{"compound": "MgAg2Cd", "space_group": "#225", "system": "neutral Cd antisite on the Mg site (Cd_Mg), 32 atoms/cell", "method": "PBEsol", "density of states N(E) averaged over approximately EF ± 0.4 eV [states/eV per atom]": 0.274}
{"compound": "CrB-type calcium monosilicide", "system": "Sb replacing Si (Sb_Si), 25% Sb-doped", "method": "PBEsol", "unit-cell parameter a [angstrom]": 4.538, "unit-cell edge length b [angstrom]": 10.91, "c lattice constant [angstrom]": 3.951, "mean dopant–neighbour distance over the 2 closest atoms [angstrom]": 2.776, "volumetric strain based on volume per atom [%]": 5.948}
{"compound": "GeSi5N8", "space_group": "#82", "system": "Ce replacing Si (Ce_Si) (site 1 of 2), 1 in every 10 substituted", "method": "MACE-MPA-0 (machine-learned potential)", "substitution energy [eV]": 0.14}
{"compound": "Sb4SeS3I4", "space_group": "#6", "method": "PBEsol0", "calculated band-gap energy [eV]": 2.39}
{"compound": "SnGe2", "space_group": "#156", "system": "B replacing Ge (B_Ge) (next to 4 Ge), 1 in every 16 substituted", "method": "PBE", "remark": "doubtful: it includes the strain energy of another functional's geometry", "substitution energy [eV]": 1.51}
{"compound": "Mn2NiAg (110)", "space_group": "#123", "system": "6.1 Å thick layer", "method": "PBE", "net magnetization [μB/atom]": 2.18}
{"compound": "BN", "space_group": "P-6m2", "system": "sheet, 2 layers", "method": "PBE0@PBE", "remark": "doubtful", "ionization potential (IP) [eV]": 7.06}
{"compound": "Nb3Co8", "space_group": "#12", "method": "PBE", "net magnetization [μB/atom]": 0.53}
{"compound": "BaPbLaPO6", "space_group": "#216", "method": "PBEsol", "volume per atom [Å3/atom]": 13.5}
{"compound": "GeSi5 (010)", "space_group": "#44", "system": "H-capped slab of thickness 17.4 Å", "method": "PBE", "electron affinity [eV]": 3.60}
{"compound": "BaSrSnTiO6", "space_group": "#47", "method": "GW (G0W0@PBE)", "calculated band-gap energy [eV]": 4.38}
{"compound": "TaNb3Co8", "space_group": "#115", "method": "LDA", "density of states N(E) averaged over approximately EF ± 0.4 eV [states/eV per atom]": 1.445}
{"compound": "VMoNi4 (100)", "space_group": "#12", "system": "4.2 Å thick layer", "method": "PBE", "density of states N(E) averaged over approximately EF ± 0.2 eV [states/eV per atom]": 1.198}
{"compound": "PbFCl-type barium hydride chloride (100)", "system": "8.7 Å thick layer", "method": "PBEsol", "z_max − z_min of the slab's atomic positions [angstrom]": 6.548, "shortest nearest-neighbor distance [angstrom]": 2.512}
{"compound": "elemental potassium", "system": "slab cut parallel to the (0001) plane, about 8 Å thick, with rubidium in place of the outermost potassium", "method": "PBE", "⟨dNN⟩ [angstrom]": 4.675, "distance between the outermost atomic planes [angstrom]": 4.306}
{"compound": "rhombohedral moly disulfide", "method": "PBE+D3(BJ)", "harmonic mean of the directional hole effective masses [m0]": 0.683, "experimental value": "MoS2 (2H, P63/mmc): hole mass 0.8 m_e (in the basal plane, 20 K, ARPES)"}